1. TaHfBa<sub>2</sub>O<sub>6</sub> [P4/mmm]: r2SCAN ΔE<sub>f</sub> -3.4 eV per atom
2. Al<sub>2</sub>ScIn<sub>2</sub>N<sub>5</sub> [R3m]: PBEsol (remark: doubtful) static relative permittivity 11
3. Ga<sub>2</sub>Li<sub>2</sub>SeTe<sub>3</sub> [C2]: PET-OMat-S (machine-learned potential) ΔE<sub>f</sub> -0.7 eV per atom
4. MnLa<sub>2</sub>Ba [R3m]: optB88-vdW+SOC net magnetic moment μ 0.3 μB per atom
5. Nb<sub>2</sub>PbO<sub>6</sub> [C2/m], -3% biaxial strain parallel to (001): ωB97X theoretical electronic band gap 8.9 eV
6. KHI<sub>2</sub> [I4/mcm], +3% biaxial strain parallel to (001): DD-r²SCANH theoretical direct band gap 5.989 eV
7. MoMn<sub>2</sub> [Fmmm]: LDA (remark: doubtful) electronic density of states near the Fermi level (within about 0.4 eV) 1.601 states/eV per atom, spin polarization ratio near the Fermi energy 22.07 %, largest local spin magnetic moment μ<sub>spin</sub> 1.983 μB
8. AlAgZr [I4mm]: MACE-MPA-0 (machine-learned potential) elastic stiffness constant C<sub>44</sub> 70.95 GPa, ν<sub>VRH</sub> 0.309, polycrystalline longitudinal elastic wave velocity v<sub>l</sub> 4.921 km/s, speed of sound (shear waves, polycrystal) 2.589 km/s, θ<sub>D</sub>^el 327.3 K
9. wurtzite-derived Mg<sub>2</sub>SbN<sub>3</sub>, under uniaxial strain of -1.6% in the [001] direction: r2SCAN total energy per atom referenced to zero strain 1.697 meV per atom, uniaxial normal stress (compression negative) -2.335 GPa
10. Mg<sub>4</sub>CdS<sub>2</sub>Te<sub>3</sub> [Cm]: r2SCAN ρ<sub>calc</sub> 3.727 g cm⁻³, average nearest-neighbour interatomic distance 2.564 Å, unit-cell parameter a 14.51 Å, lattice parameter b 4.373 Å, unit-cell edge length c 10.67 Å, interaxial angle β in the conventional cell 120.2 degrees
11. Co2AlSi [P4/mmm]: HSE12s electronic density of states near the Fermi level (within about 0.2 eV) 0.246 states/eV per atom, spin polarization ratio near the Fermi energy -22.49 %, largest local spin magnetic moment μ<sub>spin</sub> 1.174 μB
12. CoNbTi<sub>4</sub> [P4/mmm], +6.75% shear, axes [001] and [100]: HSE06 electronic density of states near the Fermi level (within about 0.2 eV) 0.766 states/eV per atom, spin polarization ratio near the Fermi energy -5.25 %, largest local spin magnetic moment μ<sub>spin</sub> 1.682 μB, total energy per atom referenced to zero strain 16.62 meV per atom, shear stress 4.543 GPa
13. Fe3AlNi2 [P3m1]: PBEsol (remark: doubtful) lowest zone-center optical phonon frequency (negative if imaginary) 87.94 cm-1
14. SnAg<sub>4</sub>Au [Pm]: PET-OMat-S (machine-learned potential) volume per atom 19 A^3/atom
15. Ca<sub>3</sub>PBr<sub>3</sub> [Pm-3m], under uniaxial strain of -1% in the [001] direction: WC theoretical electronic band gap 1.6 eV
16. Ru<sub>2</sub>CaBGe<sub>2</sub> [P4/mmm]: r2SCAN volume per atom 16 A^3/atom
17. Y<sub>2</sub>H<sub>2</sub>Te<sub>3</sub>Se [Pm]: DD-PBE0 theoretical electronic band gap 1.6 eV
18. Ga<sub>2</sub>ZnCuBa [I-4m2], lattice parameters set to BaAuZnGa<sub>2</sub> values: HSE06 theoretical electronic band gap 0.0 eV
19. Pt<sub>5</sub>Ti<sub>3</sub> [P4/mmm]: BEEF-vdW ΔE<sub>f</sub> -0.9 eV per atom
20. MgCd3Se4 [P-43m], on the lattice of MgCd3S4: HSE06 theoretical electronic band gap 2.4 eV
21. LiLuOS [P4/nmm]: r2SCAN orientation-averaged phonon thermal conductivity at room temperature 8.559 W m⁻¹ K⁻¹, κ<sub>L</sub> (⊥ c, 300 K) 11.07 W m⁻¹ K⁻¹, κ<sub>L</sub> along the c axis at room temperature 3.537 W m⁻¹ K⁻¹, mean κ<sub>lat</sub> of the monoisotopic crystal at room temperature 8.714 W m⁻¹ K⁻¹
22. Zn2NI [P63/mmc], at 0.5 GPa: HSE06 electronic density of states near the Fermi level (within about 0.2 eV) 0.052 states/eV per atom
23. InAgSr [Imm2], -2.25% biaxial strain parallel to (001), zero out-of-plane strain: r2SCAN average nearest-neighbour interatomic distance 3.004 Å, minimum distance from Ag to its nearest neighbors 2.826 Å, maximum first-shell bond length around silver 3.585 Å
24. Heusler GaCo<sub>2</sub>Ti, +1.5% biaxial strain parallel to (001): PBEsol volume per atom 12 A^3/atom; vs measured: unstrained GaCo2Ti (Fm-3m): volume 12.47 Å³/atom (diffraction)
25. 2H-NbSe2 [P63/mmc], +1.5% biaxial strain in the (0001) plane: HSE06+D3(BJ) electronic density of states near the Fermi level (within about 0.2 eV) 0.764 states/eV per atom, total energy per atom referenced to zero strain 6.533 meV per atom, average in-plane stress (tensile positive) 3.181 GPa
26. La4O4TeS [Cmmm], -0.8% biaxial strain in the (100) plane: PBEsol static relative permittivity 36
27. Th<sub>3</sub>Se<sub>3</sub>H<sub>3</sub>IBr<sub>2</sub> [Cm]: rVV10 lowest zone-center optical phonon frequency (negative if imaginary) 56.44 cm-1
28. BaCF [C2/m], -1.2% biaxial strain parallel to (001): BEEF-vdW total energy per atom referenced to zero strain 1.649 meV per atom, average in-plane stress (tensile positive) -0.871 GPa
29. NiZrHf<sub>2</sub> [P4/mmm]: PBEsol+DMFT theoretical electronic band gap 0.0 eV
30. ReLi<sub>2</sub>Cl<sub>6</sub> [R-3]: r²SCAN+D3(BJ) lowest zone-center optical phonon frequency (negative if imaginary) 96.64 cm-1
31. GaCuPtMg [F-43m]: BLYP ΔE<sub>f</sub> -0.5 eV per atom
32. Sb2S2Se [R-3m], at 3 GPa: r²SCAN+D3(BJ) unit-cell parameter a 3.883 Å, unit-cell edge length c 27.07 Å, ρ<sub>calc</sub> 5.449 g cm⁻³, average nearest-neighbour interatomic distance 2.705 Å, minimum distance from Se to its nearest neighbors 2.938 Å, maximum first-shell bond length around selenium 2.938 Å